Simulation summary

At the optB86b-vdW level, tetragonal VAs (I4_1md, no. 109) shows a mean atomic volume of 15 Å^3/atom.
According to r2SCAN, trigonal ordered In0.5Ga0.5N (P3m1, no. 156) has a G_Hill of 73.34 GPa, an E_VRH of 190.9 GPa, a C11 of 259.4 GPa, a C12 of 110.0 GPa and a C13 of 96.34 GPa.
According to r²SCAN+D3(BJ), K2Li2CuPdS4 (Cm) (remark: doubtful: it includes the strain energy of another functional's geometry) has a heat of formation of -1.0 eV per atom.
According to r2SCAN, BaRhSO6 (P312) (+1.5% shear strain between [0001] and [11-20]) has a max. atomic spin moment ms of 0.560 Bohr magnetons, a strain energy of -2.466 meV per atom and a shear stress component of 0.319 GPa.
According to SevenNet-0 (machine-learned potential), Pd4Mg3Al (Im-3m) has a mean atomic volume of 16 Å^3/atom.
At the r2SCAN level, rhombohedral Mn3CdSe2Te2 (R3m, no. 160) (at 2 GPa) (remark: not the ground state) shows a mean atomic volume of 29 Å^3/atom.
At the optB88-vdW level, monoclinic C7H3F2N (P2_1/m, no. 11) (at 6 GPa) shows a CBM effective mass of 3.89 mₑ.
According to HISS, FePt6Pd (Pmm2) has a magnetic moment per atom of 0.8 μ_B/atom.
At the PBEsol level, NiTaNb2W4 (C2/m) (-3% biaxial strain in the (001) plane) shows a density of states within about 0.2 eV of the Fermi energy of 0.754 states/eV per atom, a strain energy of 37.67 meV per atom and a mean in-plane stress σ∥ (positive = tensile) of -13.20 GPa.
According to PBEsol, rhombohedral AlFe3Y2 (R-3m, no. 166) has a mean atomic volume of 16 Å^3/atom.
As measured, InAu2Ti (Fm-3m) has a volume of 17.38 Å³/atom (diffraction). At the HSE06 level, tetragonal InAu2Ti (P4/mmm, no. 123) shows a mean atomic volume of 18 Å^3/atom.
At the optB86b-vdW level, monoclinic WRe4Ta2 (C2/m, no. 12) shows a density of states within about 0.2 eV of the Fermi energy of 0.696 states/eV per atom.
At the PBEsol0 level, rhombohedral InCdSbTe (R3m, no. 160) shows a mean atomic volume of 34 Å^3/atom.
At the vdW-DF-cx level, monoclinic Te2I (C2/m, no. 12) (+2.25% shear strain between [001] and [010]) shows a theoretical minimum vertical band gap of 0.710 eV.
According to EAM (force field), orthorhombic CuCo3 (Pmmn, no. 59) has a bulk elastic modulus of 172 GPa.
At the r2SCAN level, orthorhombic SnInAl2Cu2Sc2 (Cmmm, no. 65) shows a cell parameter a of 8.231 angstrom, a lattice parameter b of 8.320 angstrom, a unit-cell edge length c of 4.152 angstrom, a ρ_calc of 5.893 g/cm^3, a nearest-neighbor distance averaged over all atoms of 2.895 angstrom and a distance from scandium to the closest atom in its first coordination shell of 2.924 angstrom.